First-principles data

SrMn2BiO6 (space group I4mm), -3.6% uniaxial strain along [100], other dimensions held by PBEsol => net magnetization 0.7 μ_B/atom
ordered PbSe$_{0.5}$Te$_{0.5}$ (space group P4/mmm) by PBE (remark: doubtful: the gap is so narrow that the bands may be crossed or inverted) => computed minimum direct band gap 0.066 eV [lab value: PbSe0.5Te0.5 (alloy, Fm-3m): band gap 0.3 eV (300 K, optical gap)]
ZrHf$_{2}$SiO$_{8}$ (space group Pmm2) by PBE => m$_{e}$* 0.40 m₀
SnTiPb$_{2}$O$_{6}$ (space group P4/mmm) by WC => computed E$_{gap}$ 2.3 eV
W$_{2}$LaLiO$_{8}$ (space group I$\bar{4}$) by PBE (remark: doubtful) => hole effective mass (harmonic mean over directions) 2.254 m₀
ordered LiTa$_{0.5}$Nb$_{0.5}$O$_{3}$ (space group R3), (0001) in-plane biaxial strain of -2.4% by PET-OMAD-S (machine-learned potential) => cell volume per atom 10 Å^3/atom
ordered Mg$_{0.75}$Zn$_{0.25}$O (space group Cmmm) by r²SCAN => heat of formation -2.6 eV/atom
AgCu3Pd2Sn2 (space group R3m) by MACE-MPA-0 (machine-learned potential) (remark: without LO-TO splitting) => highest-frequency Γ mode without LO–TO splitting 179 cm^-1
ordered Rb$_{3}$P$_{0.5}$As$_{0.5}$ (space group P$\bar{6}$m2) by LDA (remark: doubtful) => DOS near E$_{F}$ (about ±0.2 eV) 0.109 states/eV per atom
WZnO$_{4}$ (space group P2/c), uniaxial strain ∥ [100]: +0.75% by LDA => strain-induced change in total energy 0.301 meV/atom, uniaxial tensile stress (negative in compression) 1.179 GPa
Ga$_{3}$As$_{2}$Sb (space group Imm2) by HSE06@PBE => computed E$_{gap}$ 0.7 eV
Ga2AlP3 (space group P63mc) by PBE+D3(BJ) => m$_{e}$* 0.33 m₀